{"compound": "AlIn2N3", "space_group": "P6_3mc, hexagonal", "method": "HSEsol", "atomic volume [Å3/atom]": 13.5}
{"compound": "brannerite-type MgO6V2", "space_group": "C2/m, monoclinic", "measured": "highest zone-centre phonon = 925 cm⁻¹ (powder, Raman)", "method": "r²SCAN", "remark": "without LO-TO splitting", "highest-frequency Γ mode without LO–TO splitting [cm^-1]": 962}
{"compound": "AsAuO4", "space_group": "C2/c, monoclinic", "method": "r²SCAN+U", "r2SCAN+U phonon thermal conductivity in the a direction at room temperature from Boltzmann transport theory [W m⁻¹ K⁻¹]": 11.52, "lattice thermal conductivity along the b axis at room temperature (BTE, r2SCAN+U) [W m⁻¹ K⁻¹]": 3.99, "c-axis lattice thermal conductivity at room temperature from the Boltzmann transport equation with r2SCAN+U [W m⁻¹ K⁻¹]": 10.82, "phonon thermal conductivity κ_ph in the direction where it is highest, from the Boltzmann equation with r2SCAN+U at room temperature [W m⁻¹ K⁻¹]": 12.50, "mean free path at which the normalized cumulative κ_ph reaches 0.5 at room temperature in r²SCAN+U BTE calculations [nm]": 44.3, "directionally averaged isotopically pure lattice thermal conductivity κ_lat at room temperature from the Boltzmann transport equation with r²SCAN+U [W m⁻¹ K⁻¹]": 8.67}
{"compound": "Heusler InPd2Sc", "method": "r²SCAN, with independent particles", "extinction coefficient κ of the film at a wavelength of 365 nm": 2.15, "refractive index n of the film at 365 nm": 2.93}
{"compound": "Mg3MoN4", "space_group": "Pmn21", "method": "r²SCAN, of the electrons alone, at long wavelengths", "birefringence δ": 0.081, "RI": 2.209}
{"compound": "Ni8Si", "space_group": "I4/mmm", "system": "(301) surface", "method": "r²SCAN", "surface energy [J/m²]": 2.08}
{"compound": "Cu2Y3", "space_group": "P4/mbm, tetragonal", "system": "spin-orbit: if heavy", "method": "r²SCAN", "ω_log [meV]": 11.5, "intrinsic London penetration depth from r²SCAN, with any correction for spin-orbit coupling [nm]": 86, "clean-limit coherence length (r2SCAN, with any SOC correction) [nm]": 241, "r2SCAN Fermi-surface spread of the superconducting gap Δ_k, including any spin-orbit correction [%]": 34, "λ⟨ω²⟩ (r2SCAN, with any SOC correction) [meV²]": 93}
{"compound": "B2CS", "space_group": "I-42d, tetragonal", "method": "r²SCAN", "largest principal value of the r2SCAN BTE lattice thermal conductivity tensor at room temperature [W m⁻¹ K⁻¹]": 146.91}